Simulation summary

We ran DFT-r2SCAN on triclinic CdCu2GeSe2Te2 [P1, no. 1] and found that its cell volume per atom is 26 Å^3/atom.
When Co5PdMn2 [R3m] is calculated with DFT-PBEsol, the net magnetization is 1.0 μB per atom.
We ran DFT-r2SCAN on tetragonal MoTi4 [I4/m, no. 87] (+0.5% uniaxial strain along [100]) and found that its cell volume per atom is 17 Å^3/atom.
We ran rev-vdW-DF2 on tetragonal Cu2O5Ru [I4mm, no. 107] (remark: doubtful) and found that its lattice parameter c is 9.069 Å.
We ran DFT-HSE06 on trigonal BaHg2Sb2Sr [P-3m1, no. 164] (at 2 GPa) and found that its electronic density of states near the Fermi level (within about 0.2 eV) is 0.261 states/eV per atom.
When η-uranic oxide is calculated with SevenNet-0 (machine-learned potential), the cell volume per atom is 14 Å^3/atom. Measurements on UO3 (Pm-3m) find a volume of 17.82 Å³/atom (diffraction).
When tetragonal CdS4SiTl2 [I-42m, no. 121] (on the lattice of Tl2CdGeS4) is calculated with MACE-MPA-0 (machine-learned potential), the elastic modulus C44 is 6.35 GPa, the isotropic Poisson ratio (VRH) is 0.330, the longitudinal sound velocity vl (polycrystalline) is 2.693 km s⁻¹, the polycrystalline transverse sound velocity is 1.357 km s⁻¹ and the ΘD (elastic) is 152.3 K.
We ran HISS on Ru6Cu2IrCo6 [Cm] (+0.8% uniaxial strain along [001]) (remark: not the ground state) and found that its computed band gap is 0.0 eV.